Computed values

| Formula | Space group | Case | Functional | Remark | Mean atomic volume [Å³/atom] | expt. |
|---|---|---|---|---|---|---|
| HfTi2N | #36 | - | SevenNet-0 (machine-learned potential) | - | 15.1 | - |
| CuAl2Ru2 | #13 | superlattice with 2/2 periodicity | DFT-r2SCAN | - | 13.5 | - |
| BaSrCaMg | Pmm2 | 3 + 3 superlattice | MACE-MPA-0 (machine-learned potential) | - | 44.6 | - |
| ordered Hf0.5Zr0.5CuSn0.5Si0.5P | #115 | superlattice with 2/2 periodicity | PET-MAD-S 1.6 (machine-learned potential) | - | 16.2 | - |
| Mg4La6GaSn | #65 | superlattice with 2/2 periodicity | DFT-PBEsol | - | 28.9 | - |
| Co2V2Se3S3 | Pm | 1 + 1 superlattice | DFT-PBEsol | - | 15.5 | - |
| Au | #229 | - | PBEsol+D3 | - | 17.0 | Au (Fm-3m): volume 16.88 Å³/atom (293 K, diffraction) |
| Hf2MnNi2 | #71 | - | DFT-r2SCAN | - | 15.7 | - |
| Ti2Co3Ir3 | R-3m | 1 + 1 superlattice | DFT-HSE06 | doubtful: a missing or small moment may come from starting with too little spin, or none | 12.8 | - |
| rock-salt GaTe | - | - | SevenNet-0 (machine-learned potential) | - | 27.6 | GaTe (C2/m): volume 29.94 Å³/atom (diffraction) |
| InN | #136 | - | DFT-r2SCAN | - | 16.4 | InN (P63mc): volume 15.39 Å³/atom (diffraction) |
| KInO2 | #194 | - | DFT-PBEsol | - | 14.4 | - |